Computed values

With r²SCAN+rVV10, we obtain for Sc4N (space group C2/c) a formation energy per atom of -0.81 eV atom⁻¹.

Calculations on Nb5Mo4 (space group I4/mmm) with r2SCAN meta-GGA yield a cell volume per atom of 16.8 A^3/atom.

With r²SCAN+rVV10, we obtain for Sc4SiTe3 (space group P2/c) a cell volume per atom of 24.1 A^3/atom.

Calculations on a Na15Ge4(310) slab (space group I-43d) with r2SCAN meta-GGA yield a surface energy of 0.36 J m⁻².

When Zn2InGaO5 (P63/mmc) is measured, the band gap is 3.16 eV (powder, diffuse reflectance). Calculations on Zn2InGaO5 (space group R3m) with HSE06 hybrid DFT yield a calculated direct band gap of 3.03 eV.

With r2SCAN meta-GGA, we obtain for Sr2F5 (space group C2/m) a net magnetization of 0.00 μB/atom.

With r²SCAN+U+rVV10, we obtain for VMoO2 (space group Pc) a net magnetization of 0.00 μB/atom.

With r2SCAN meta-GGA, we obtain for a Pd4Te(331) slab (space group Fdd2) a surface energy of 1.04 J m⁻².

With r²SCAN+rVV10, we obtain for an YIr2Si(10-12) slab (space group P63/mmc) a surface energy of 2.20 J m⁻².

Calculations on a NaPd6As4(10-11) slab (space group P-6m2) with BEEF-vdW, on RPBE's structures yield an adsorption energy ΔE_ads of CO calculated with the BEEF-vdW functional of -1.07 eV.

Calculations on La5Sb4Br (space group Immm) with r²SCAN+rVV10 yield a net magnetization of 0.00 μB/atom.

Calculations on NbCuSi (space group P4/nmm) with r2SCAN meta-GGA yield a net magnetization of 0.00 μB/atom.